Computed values

* ordered LaAgSi0.5Sn0.5 [P3m1]: PET-OMAD-S (machine-learned potential) volume 23.8 Å³ per atom
* CdAlSbS [R3m]: PET-OMat-S (machine-learned potential) volume 28.1 Å³ per atom
* Ge3Sn2C3 [Fmm2]: PET-OMat-S+D3(BJ) (machine-learned potential) volume 16.4 Å³ per atom
* NaCl-type ErS: MACE-MPA-0 (machine-learned potential) (remark: not the ground state) volume 20.4 Å³ per atom; vs expt.: volume = 20.15 Å³/atom (diffraction)
* HoFe2B2 [I4/mmm]: DFT (PBEsol) volume 11.6 Å³ per atom
* DyCd2 [P6/mmm]: MACE-MPA-0 (machine-learned potential) volume 24.6 Å³ per atom
* TaNb4Ge3 [I4/mcm]: r2SCAN+D3(BJ) volume 16.4 Å³ per atom
* La4As3N [Pm-3m]: DFT (r2SCAN) volume 27.3 Å³ per atom
* CrCoNiPt [Pmmm]: PET-OMat-S (machine-learned potential) volume 12.4 Å³ per atom
* CaNi2Ga2 [P4/nmm]: DFT (r2SCAN) volume 16.4 Å³ per atom
* FeP [C2/m]: hybrid DFT (HSE06) volume 11.0 Å³ per atom; vs expt.: FeP (Pna21): volume = 11.65 Å³/atom (diffraction)
* NbAlC [P4/nmm]: DFT (PBEsol) volume 13.1 Å³ per atom
* CuAgIn4As2Te4 [C222]: DFT (r2SCAN) volume 30.9 Å³ per atom
* Rb2NbO3F [I4mm]: SevenNet-0 (machine-learned potential) volume 17.3 Å³ per atom
* Ti4Nb4Zn [I4/mmm]: DFT (r2SCAN) volume 16.9 Å³ per atom
* K4H4SeS3 [P1]: DFT (PBEsol) volume 31.6 Å³ per atom
* BaIrPtS2O4 [C2]: SevenNet-0 (machine-learned potential) volume 17.9 Å³ per atom
* Ti3Rh2Pd [P4/mmm]: DFT (PBEsol) volume 14.7 Å³ per atom
* Cs4IrRhBr10 [I4/mmm]: PET-OMat-S (machine-learned potential) volume 40.1 Å³ per atom
* Sr2NiAuAl4 [Pm]: MACE-MPA-0 (machine-learned potential) volume 22.0 Å³ per atom
* K2IBr3 [C2/m]: MACE-MPA-0 (machine-learned potential) volume 45.7 Å³ per atom
* Au4Sn [I4/m]: SOGGA volume 17.8 Å³ per atom
* Ag4Zn [C2/m]: DFT (r2SCAN) volume 16.6 Å³ per atom
* ordered Cu2CdGeSe0.5S0.5Te3 [Cm]: DFT (r2SCAN) volume 26.7 Å³ per atom
* Ag2TlAsS4 [I222]: PET-MAD-S 1.6 (machine-learned potential) volume 24.0 Å³ per atom
* CaMgF4 [P4/mmm]: hybrid DFT (HSE06) volume 11.8 Å³ per atom
* Ba5Sr4Mg [P4/mmm]: PET-OMat-S (machine-learned potential) volume 56.8 Å³ per atom
* Ca2RhGeSn [C2/m]: PET-MAD-S 1.6 (machine-learned potential) volume 23.6 Å³ per atom
* Nb2WTiO8 [Cmmm]: DFT (PBEsol) volume 11.2 Å³ per atom
* PtCo2NiGe4 [Pm]: PET-OMat-S (machine-learned potential) volume 14.3 Å³ per atom
* Li2SnPb3Cl10 [P1]: DFT (PBEsol) volume 28.2 Å³ per atom
* Al4In2N5As [P1]: MACE-MPA-0 (machine-learned potential) volume 13.8 Å³ per atom